Calculated properties

* VIn3O6 (R3): PET-OMat-S (machine-learned potential) bulk modulus B 160 GPa
* zinc metasilicate ilmenite: PBE bulk modulus B 181 GPa; vs experiment: bulk modulus 216 GPa (ilmenite, static compression XRD)
* Nb2AlC MAX phase (P63/mmc): PET-OMat-S (machine-learned potential) bulk modulus B 161 GPa; vs experiment: bulk modulus 209 GPa (MAX phase)
* Ni3Co3Sn2 (Pmm2): PET-OMat-S (machine-learned potential) bulk modulus B 158 GPa
* MoZrN₂ (P3̄m1, no. 164): LDA bulk modulus B 316 GPa
* pyrite-type germanium oxide: PBEsol bulk modulus B 257 GPa; vs experiment: GeO2 (rutile, P42/mnm): bulk modulus 258 GPa (K' assumed 7)
* FeAlSr₂O₆ (P4/mmm, no. 123): PET-OMat-S (machine-learned potential) bulk modulus B 125 GPa
* HfZn₂O₄ (Fd3̄m, no. 227): SevenNet-0+D3(BJ) (machine-learned potential) bulk modulus B 165 GPa
* Co₃Fe₄ (R3, no. 146): MEAM (force field) bulk modulus B 207 GPa
* cubic zinc(II) selenide: PBEsol bulk modulus B 65 GPa; vs experiment: bulk modulus 62.4 GPa (zincblende)
* LuIn2Ge (P4/mmm): PET-MAD-S 1.6 (machine-learned potential) bulk modulus B 68 GPa
* Gd₂AgGe₂ (P4/mbm, no. 127): PET-OMat-S (machine-learned potential) bulk modulus B 69 GPa
* VHf₇ (P6̄m2, no. 187): PET-OMat-S (machine-learned potential) bulk modulus B 106 GPa
* wurtzite beryllium selenide (P6₃mc, no. 186): MACE-MPA-0 (machine-learned potential) bulk modulus B 85 GPa; vs experiment: BeSe (zincblende, F-43m): bulk modulus 92 GPa
* iron (Fe) (Fm3̄m, no. 225): WC (remark: doubtful) bulk modulus B 313 GPa; vs experiment: Fe (bcc, Im-3m): bulk modulus 169.8 GPa
* Co3Pd (P-6m2): EAM (force field) bulk modulus B 178 GPa
* HgCdSe₂ (P4̄m2, no. 115): PET-OMAD-S (machine-learned potential) bulk modulus B 51 GPa
* Zr3Ge3N8 (Imm2): MACE-MPA-0+D3(BJ) (machine-learned potential) bulk modulus B 166 GPa
* potassium lutetium sulfide (KLuS₂) (R3̄m, no. 166): PET-MAD-S 1.6+D3(BJ) (machine-learned potential) bulk modulus B 51 GPa
* fcc iridium (Fm3̄m, no. 225): PW91 bulk modulus B 344 GPa; vs experiment: bulk modulus 360 GPa (fcc, 300 K, MgO pressure medium, to 35 GPa, XRD compression)
* Sn₅Ge₃ (P4̄3m, no. 215): GFN1-xTB (tight binding) bulk modulus B 63 GPa
* InGaP2 (P3m1): PET-OMat-S (machine-learned potential) bulk modulus B 65 GPa
* Ti₃HfSe₈ (I4̄2m, no. 121): GFN1-xTB (tight binding) (remark: doubtful) bulk modulus B 74 GPa
* Pb₂ScSbO₆ (P4/mmm, no. 123): PBEsol bulk modulus B 158 GPa
* AlHgGd (P6₃/mmc, no. 194): MACE-MPA-0 (machine-learned potential) bulk modulus B 63 GPa
* rutile NiF2 (P42/mnm): CHGNet 0.3.0 (machine-learned potential) bulk modulus B 69 GPa; vs experiment: bulk modulus 119.7 GPa (single crystal, Voigt-Reuss-Hill average of measured single-crystal constants)
* Ti₂N₂O (Cmc2₁, no. 36): PBEsol bulk modulus B 104 GPa
* Fe2CoNi (R-3m): SevenNet-0 (machine-learned potential) bulk modulus B 163 GPa
* titanium mononitride (TiN) (Fm3̄m, no. 225), cell parameters taken from TiC: PBEsol bulk modulus B 230 GPa; vs experiment: unstrained TiN (Fm-3m): bulk modulus 282 GPa (powder, radial X-ray diffraction in a diamond-anvil cell at 54.7 degrees)
* Ti₂GeSiO₈ (C2/m, no. 12): rigid-ion Morse (force field) bulk modulus B 260 GPa
* PbSiBiSb (R3m, no. 160): LDA bulk modulus B 45 GPa
* SnGe₂Se₂Te (P3̄m1, no. 164): SevenNet-l3i5 (machine-learned potential) bulk modulus B 51 GPa